DFT results

NbIr2 (Cmcm, #63); r2SCAN meta-GGA; λ: 0.584; conduction-electron mean free path at 300 K: 3.804 nm
HRhS2 (Pmn21, #31), -1% biaxial strain in the (010) plane; rVV10; E_strained − E_unstrained: 1.673 meV atom⁻¹; mean in-plane normal stress in the tension-positive convention: -1.661 GPa
LaPtSn (P-6m2, #187), -3.6% biaxial strain in the (11-20) plane, other dimensions held; DFT (PBEsol); D(E) averaged from about 0.2 eV below to about 0.2 eV above E_F: 0.498 states/eV per atom; average electron speed at the Fermi level: 4.391 10⁵ m/s; E_strained − E_unstrained: 41.42 meV atom⁻¹; mean in-plane normal stress in the tension-positive convention: -8.464 GPa
BaRu2GeAs (I4mm, #107); r2SCAN+SOC; D(E) averaged from about 0.2 eV below to about 0.2 eV above E_F: 0.454 states/eV per atom
BaPtInSn2 (Imm2), +0.8% biaxial strain in the (001) plane; rev-vdW-DF2; volume per atom: 28.5 Å^3/atom
CsNaC2 (Pmmn); PET-OMat-S (machine-learned potential); volume per atom: 24.1 Å^3/atom
ZrCuAg (P4/nmm); r2SCAN+SOC; E_f: -0.03 eV atom⁻¹
Sr3Ag2Mg2P4 (P-3m1, #164), -2% biaxial strain in the (10-10) plane; r2SCAN meta-GGA; E_strained − E_unstrained: 7.481 meV atom⁻¹; mean in-plane normal stress in the tension-positive convention: -2.651 GPa
YZrInGa (F-43m, #216); DFT (PBEsol); volume per atom: 21.8 Å^3/atom
WTa (Fd-3m, #227); PET-MAD-S 1.6 (machine-learned potential); E_f: -0.07 eV atom⁻¹
MgSnO3 (Cmcm); rigid-ion Morse (force field); lowest zone-center optical phonon frequency (negative if imaginary): -39.09 cm^-1
L12 HfPt3 (Pm-3m), -0.75% biaxial strain in the (001) plane; r2SCAN+D3(BJ)-ATM+SOC; volume per atom: 15.8 Å^3/atom; vs experiment: unstrained HfPt3 (P63/mmc): volume = 15.83 Å³/atom (diffraction)
Sc3Pd2Ga (P4/mmm, #123); PET-OMat-S (machine-learned potential); lowest zone-center optical phonon frequency (negative if imaginary): 72.09 cm^-1
Sr2CaSnTe2Se2 (P2/m, #10); DFT (PBEsol) (remark: without LO-TO splitting); ω_max(Γ): 212 cm^-1
ScRuCo2C (P4/mmm, #123), +1% biaxial strain in the (001) plane; r2SCAN meta-GGA; lowest zone-center optical phonon frequency (negative if imaginary): 157.0 cm^-1
Mn2N (P63/mmc), at 6 GPa; HSE06 hybrid DFT; volume per atom: 8.3 Å^3/atom